Simulation summary

PBEsol predicts that ZrTa2Nb3N6 in Cm (+1.5% uniaxial strain along [001], other dimensions held) has a near-Fermi-level density of states (DOS, window half-width ≈ 0.4 eV) of 0.280 states/eV per atom, a strain energy of 4.326 meV atom⁻¹ and a σ_uniaxial (tensile > 0) of 8.434 GPa.
PBE predicts that Pd3AuBiSn in P3m1 has a near-Fermi-level density of states (DOS, window half-width ≈ 0.2 eV) of 0.510 states/eV per atom, an intraband plasma frequency ωp (isotropic average) of 5.779 eV, a free-carrier plasma energy in the ab plane of 5.992 eV, a free-carrier plasma energy in the c direction of 5.327 eV, a mean ρ0 × λ over crystal directions of 10.68 10⁻¹⁶ Ω m² and an in-plane ρλ product of 10.18 10⁻¹⁶ Ω m².
HSE06+D3(BJ) predicts that Ga₃Al₂N₅ in No. 119 (+2% uniaxial strain along [100]) has a calculated energy band gap of 3.48 eV. In experiments on Al0.4Ga0.6N (alloy, wurtzite, P63mc), the band gap is 4.22 eV (film, 295 K, optical transmission).
optB88-vdW gives Hf₂V₂GeSi in No. 99 (remark: doubtful: it includes the strain energy of another functional's geometry) a formation energy of -0.62 eV atom⁻¹.
LDA predicts that 1T-palladium diselenide has a formation energy of -0.35 eV atom⁻¹.
GW (G0W0@PBE) gives cubic GeTiO₃ (remark: doubtful: the step to a band edge, which was taken from another method's bands, may not hold here) a calculated energy band gap of 3.06 eV.
PBE predicts that GeSi₅N₈ in No. 6 (-3% biaxial strain in the (001) plane) (remark: doubtful) has an electron band mass of 0.80 m_0.
PBE predicts that Pb₂ZrHfO₆ in No. 107 has an electron band mass of 0.31 m_0.
PBEsol predicts that GaAlNSb in No. 156 has a frequency of the lowest Γ-point optical mode (negative values denote imaginary frequencies) of 41.55 cm^-1.
PBE predicts that a two-dimensional crystal of Sn₂NBr (+0.8% uniaxial strain in its plane, at right angles to a shortest lattice vector) (remark: doubtful) has a directionally averaged hole effective mass (harmonic mean) of 0.310 m_0.
r2SCAN predicts that a two-dimensional crystal of Sb₂Se₂Te (-3% biaxial strain in its plane) has an E_vac − E_CBM of 4.20 eV.
GFN1-xTB (tight binding) predicts that Ti2CN in P-3m1 (+1.5% uniaxial strain along [0001]) has a strain energy of 3.017 meV atom⁻¹ and a σ_uniaxial (tensile > 0) of 5.739 GPa.
PET-OMat-S (machine-learned potential) gives indium in No. 225 a second-order elastic constant C11 of 26.67 GPa, a second-order elastic constant C12 of 38.25 GPa and a second-order elastic constant C44 of 21.03 GPa.
PBEsol predicts that Na₂Cd₃Te₄ in No. 215 has a directionally averaged hole effective mass (harmonic mean) of 0.248 m_0, a shear modulus (VRH average) of 8.33 GPa, a Young's modulus E in the Hill approximation of 22.84 GPa, a second-order elastic constant C11 of 40.62 GPa and a second-order elastic constant C12 of 23.92 GPa.
WC predicts that CoNi₃ in No. 139 has a near-Fermi-level density of states (DOS, window half-width ≈ 0.2 eV) of 1.284 states/eV per atom, a ⟨vF⟩ of 2.595 10⁵ m/s, a spin polarization P close to the Fermi level of -75.05 % and a maximum local spin moment of 1.675 Bohr magnetons. Experimentally, CoNi3 (Fm-3m) has an ordered moment of 1.9 μB (for Co, neutron diffraction).
EAM (force field) gives TiW in No. 65 (+3% uniaxial strain along [010]) a frequency of the lowest Γ-point optical mode (negative values denote imaginary frequencies) of 73.42 cm^-1.
r2SCAN gives Mg₂ZnO₃ in No. 187 (+1% biaxial strain in the (0001) plane, other dimensions held) an average nearest-neighbour interatomic distance of 2.027 Å, a distance from magnesium to the closest atom in its first coordination shell of 2.027 Å and a longest center-to-vertex distance in the Mg coordination polyhedron of 2.128 Å.
PBE gives In₅AlPSb₅ in No. 8 (+2% uniaxial strain along [100]) a strain energy of 1.844 meV atom⁻¹ and a σ_uniaxial (tensile > 0) of 0.896 GPa.
PBE gives scandium aluminate in No. 8 a formation energy of -3.14 eV atom⁻¹.
AM05 predicts that LiNbO3-type magnesium metastannate (at 5 GPa) has a volume per atom of 11.1 A^3/atom.
PBE predicts that LaLuSc₂O₆ in No. 164 (+1% biaxial strain in the (0001) plane, other dimensions held) has an electron band mass of 0.99 m_0.
PET-MAD-S 1.6 (machine-learned potential) predicts that Zr₂As₃Se in No. 99 has a volume per atom of 19.5 A^3/atom.
r2SCAN predicts that Ge₂In₂O₅ in No. 164 (remark: doubtful: it includes the strain energy of another functional's geometry) has a formation energy of -1.15 eV atom⁻¹.
WC gives VNb₂TaO₈ in No. 6 (+4.5% shear strain between [010] and [100]) a near-Fermi-level density of states (DOS, window half-width ≈ 0.4 eV) of 0.474 states/eV per atom, a spin polarization P close to the Fermi level of 33.22 % and a maximum local spin moment of 1.764 Bohr magnetons.
PBE predicts that Fe6GaSn in P-6m2 (no spin) has a near-Fermi-level density of states (DOS, window half-width ≈ 0.2 eV) of 2.543 states/eV per atom.
PBEsol gives iron carbide in No. 62 (remark: doubtful) a near-Fermi-level density of states (DOS, window half-width ≈ 0.4 eV) of 0.893 states/eV per atom.
PBE gives CdZn₅O₆ in No. 156 (at 12 GPa) a volume per atom of 12.1 A^3/atom.
PW91 predicts that Al₂PAs in No. 115 (P-4m2 order with 67% unlike pairs) has a total energy with respect to the P4̄m2 configuration with 22% unlike-atom pairs of 1.001 meV atom⁻¹.
PBEsol gives zinc metasilicate in No. 12 (+1% uniaxial strain along [010]) a calculated direct band gap of 2.621 eV.
PBEsol predicts that CdPtF₆ in No. 166 has a formation energy of -1.59 eV atom⁻¹.
PBE+U predicts that Ag₆Ti₂CrF₁₈ in No. 164 has a unit-cell parameter a of 10.03 Å and a c of 4.888 Å.
rev-vdW-DF2 gives VSn₂Se₆ in No. 164 a near-Fermi-level density of states (DOS, window half-width ≈ 0.2 eV) of 0.396 states/eV per atom, a spin polarization P close to the Fermi level of 67.82 % and a maximum local spin moment of 1.418 Bohr magnetons.